Simulation summary

Al3OsZr2 (space group P6_3/mmc, no. 194) by DFT (r2SCAN) => volume 17.1 Å^3/atom
Hf2CO (space group Fd-3m) by DFT (r2SCAN) => volume 12.1 Å^3/atom
Rh6Ru4La10NaSi9 (space group I4mm, no. 107) by DFT (r2SCAN) => volume 22.8 Å^3/atom
YAl3 (space group P63/mmc) by DFT (r2SCAN) => volume 19.4 Å^3/atom
ThAgYTe4 (space group P2/m, no. 10) by r²SCAN+D4 => volume 34.9 Å^3/atom
HfGa2Ba4TeO12 (space group R-3m, no. 166) by HSEsol => volume 13.0 Å^3/atom
La2Au3Sn5 (space group Cmc21) by DFT (r2SCAN) => volume 26.0 Å^3/atom
InOs4Sc5 (space group P4/m, no. 83) by DFT (r2SCAN) => volume 17.4 Å^3/atom
GaAu2Sc (space group P6_3/mmc, no. 194) by DFT (r2SCAN) => volume 18.4 Å^3/atom
manganese aluminate spinel (space group Fd-3m, no. 227) by r²SCAN+U => volume 9.9 Å^3/atom
V3F14 (space group I4/m, no. 87) by r²SCAN+rVV10 => volume 14.0 Å^3/atom
RbLaO2 (space group R-3m) by DFT (r2SCAN) => volume 19.8 Å^3/atom; vs experiment: volume = 19.82 Å³/atom (diffraction)
Fe2LaGe2 (space group I4/mmm, no. 139) by DFT (r2SCAN) => volume 18.3 Å^3/atom
PbCu16Be7Ge7SiSe32 (space group P-42m) by hybrid DFT (HSE06) => volume 21.0 Å^3/atom
AlCaGeN3 (space group P2_1, no. 4) by r²SCAN+rVV10 => volume 12.5 Å^3/atom
Al2CuLa3O9 (space group P-3c1, no. 165) by DFT (r2SCAN) => volume 11.2 Å^3/atom
Cu2Li4SbAsS8 (space group P-4, no. 81) by DFT (r2SCAN) => volume 20.2 Å^3/atom
AgCu4Zr (space group F-43m, no. 216) by DFT (r2SCAN) => volume 13.9 Å^3/atom
Bi2NiY2 (space group R3m, no. 160) by HSE06+D3 => volume 24.6 Å^3/atom
CuAsTe (space group P-3m1, no. 164) by DFT (r2SCAN) => volume 24.9 Å^3/atom
GaCoFe3 (space group Cm, no. 8) by DFT (r2SCAN) => volume 12.0 Å^3/atom
Ta6Hf2N9 (space group Amm2, no. 38) by DFT (r2SCAN) => volume 12.3 Å^3/atom
Cs12O3Te2 (space group Pm, no. 6) by DFT (r2SCAN) => volume 53.3 Å^3/atom
GaPt2Ge3 (space group Pn-3m, no. 224) by DFT (r2SCAN) => volume 17.9 Å^3/atom